DFT results

1. AgCu2In (F-43m, cubic), at 8 GPa: WC average DOS within approximately ±0.2 eV of the Fermi level 0.253 states/eV per atom, average vF 13.26 10⁵ m/s
2. Ta2TiC3 (C2/m, monoclinic), -4.5% [100] uniaxial strain, lateral dimensions fixed: CHGNet 0.3.0 (machine-learned potential) strain energy 32.27 meV/atom, uniaxial stress (tension positive) -22.82 GPa
3. Sn3HfO8 (Cmmm, orthorhombic): SevenNet-0 (machine-learned potential) lowest zone-center optical phonon frequency (negative if imaginary) 101.7 1/cm
4. Pb2SnTiO6 (Amm2, orthorhombic): SevenNet-l3i5 (machine-learned potential) (remark: without LO-TO splitting) highest-frequency Γ mode without LO–TO splitting 814 1/cm
5. BaPTe3 (P21/c, monoclinic): revPBE electron band mass 0.48 mₑ
6. Ag3In3SnSb (Pm, monoclinic), (010)-plane biaxial strain: +2.4%: LDA mean atomic volume 22.9 Å³/atom
7. Ga2S3 (digallium trisulfide) (R-3c, rhombohedral): PBEsol (remark: doubtful) mean NN distance 2.382 Å
8. ordered Si0.5Ge0.25Sn0.25 (Pm, monoclinic), (010)-plane biaxial strain: +4.5%: PBE mean atomic volume 26.6 Å³/atom
9. diamond-cubic Ge (Fd-3m): vdW-DF2 average DOS within approximately ±0.2 eV of the Fermi level 0.084 states/eV per atom
10. Sr3Zr3Co2Ni2 (Cm, monoclinic), (100)-plane biaxial strain: +0.5%: PBEsol mean atomic volume 23.0 Å³/atom
11. Mn2AlB2 MAB phase (Cmmm), spins alternating (100) planes: PBE D_calc 5.833 g/cc, mean NN distance 2.006 Å
12. K2MgFeF6 (C2/m): PBE θD from elastic constants 396.7 K
13. MnSO4 (manganous sulfate) (Cmcm, orthorhombic): PBE lattice parameter along the a axis 5.325 Å, lattice parameter b 8.177 Å, c 6.924 Å, D_calc 3.327 g/cc, mean NN distance 1.590 Å, minimum first-shell distance around S 1.473 Å; vs measured: a = 5.267, b = 8.046, c = 6.848 Å (diffraction, on the paper's own axes), density 3.47 g/cm³ (α, X-ray density, from lattice constants)
14. TaVMoSi6 (P2, monoclinic), (001)-plane biaxial strain: -1.2%: r2SCAN average DOS within approximately ±0.2 eV of the Fermi level 0.344 states/eV per atom
15. Zn4GeSiO8 (I-4, tetragonal), strained +2.4% in shear between [001] and [100]: LDA computed E_gap 2.58 eV
16. Pb2Zr7O16 (R-3, rhombohedral): PBEsol D_calc 6.827 g/cc, mean NN distance 2.127 Å, lattice parameter along the a axis 6.398 Å, c 26.94 Å, mean bond length between the Pb site and its 8 nearest neighbours 2.619 Å
17. ScLuO3 (P3m1, trigonal), ε_biax = +3.6% in the (0001) plane, all other strains zero: SevenNet-0 (machine-learned potential) strain energy 37.82 meV/atom, half-trace of the in-plane stress tensor (compression negative) 12.77 GPa
18. TlI (thallium monoiodide) (F-43m, cubic): GW (G0W0@PBE) computed E_gap 4.02 eV; vs measured: TlI (Cmcm): band gap 2.79 eV
19. HfZr2Nb2N5 (R3m), at 16 GPa: r2SCAN dilatation ΔV/V -4.896 %
20. YSb3Te6, ultrathin sheet: PBEsol (remark: doubtful) CBM depth below vacuum 4.50 eV
21. NiZnSn2 (P-3m1, trigonal): PBE θD from elastic constants 258.3 K
22. Cu2MgSiO4 (P-3m1, trigonal): PBE heat of formation -1.30 eV per atom
23. Sc2Ru3Pd3C2 (P-4m2, tetragonal): revPBE average DOS within approximately ±0.2 eV of the Fermi level 0.558 states/eV per atom
24. WTiO4 (Cmmm, orthorhombic), under uniaxial strain of +1% in the [010] direction: PBE d_max from O to its first coordination shell 2.044 Å, mean lateral strain ε_lat -0.174 %
25. Mg3GaAs (Pm-3m): r2SCAN mean atomic volume 24.4 Å³/atom
26. Li3Bi (trilithium bismuthide) (P63/mmc, hexagonal), under uniaxial strain of +2.4% in the [11-20] direction: PBEsol strain energy 1.980 meV/atom, uniaxial stress (tension positive) 1.460 GPa
27. Ge3Si3N8 (P31c): r2SCAN electron band mass 0.37 mₑ
28. NaCaIn3P4 (P-43m, cubic): PBE+D4 mean atomic volume 26.4 Å³/atom
29. LiBS2 (R3m), on the lattice of LiBSe2: PBEsol computed E_gap 0.54 eV
30. CdSSe4 (Pmn21, orthorhombic), under uniaxial strain of -0.8% in the [100] direction: LDA directional harmonic mean hole mass ⟨1/mh*⟩⁻¹ 0.414 mₑ
31. Cd3S2Se (P3m1, trigonal), ε_biax = -3% in the (10-10) plane, all other strains zero: Stillinger-Weber (force field) strain energy 21.68 meV/atom, half-trace of the in-plane stress tensor (compression negative) -4.737 GPa
32. Sn2ZrSiO6 (Amm2), on the lattice of Ge2ZrSiO6: PBEsol electron band mass 0.35 mₑ